1. MoNTi [No. 109], lattice parameters set to WMoN values: DFT (PBEsol) resistivity at 300 K 67.4 μΩ cm
2. AlIn2N3 [No. 119]: DFT (PBEsol) lattice constant a 3.371 Å, lattice constant c 14.39 Å, density 6.063 g/cm³, mean distance to the nearest neighbour 2.037 Å, shortest distance from N to its first shell of neighbours 1.935 Å, longest distance from N to its first shell of neighbours 2.149 Å
3. wurtzite gallium phosphide: WC theoretical smallest direct gap 1.313 eV [expt.: GaP (P63mc): band gap = 2.19 eV (nanostructure, film, 10 K, photoluminescence excitation)]
4. wurtzite cadmium selenide: DFT (PBEsol) (remark: without LO-TO splitting) highest zone-center phonon 184 cm-1
5. CNNbTi [No. 156]: PET-OMat-S (machine-learned potential) shear modulus (Hill average) 108.7 GPa, Young's modulus (Hill average) 284.9 GPa, elastic constant C11 444.8 GPa, elastic constant C12 153.1 GPa, elastic constant C13 106.2 GPa, elastic constant C33 648.6 GPa [expt.: CNNbTi (alloy, Fm-3m): Young's modulus = 460 GPa (sound velocity)]
6. hexagonal lanthanum oxysulfide, at 6 GPa: DFT (PBE) volume 19.1 Å³/atom [expt.: La2O2S (P-3m1) at ambient pressure: volume = 19.70 Å³/atom (diffraction)]
7. rhombohedral perovskite potassium niobate: HSE06@PBE theoretical band gap 3.99 eV
8. β-nickel monoaluminide: PET-OMAD-S (machine-learned potential) shear modulus (Hill average) 61.54 GPa, Young's modulus (Hill average) 163.1 GPa, elastic constant C11 187.7 GPa, elastic constant C12 139.6 GPa, elastic constant C44 113.2 GPa, highest zone-centre vibration of the computed cell 332.1 cm⁻¹ [expt.: shear modulus = 71.5 GPa (polycrystal, 295 K), Young's modulus = 183.1 GPa (ultrasonic pulse-echo), C11 = 204.6 GPa (single crystal), C12 = 143 GPa (B2, single crystal, 298 K), C44 = 116.8 GPa (single crystal)]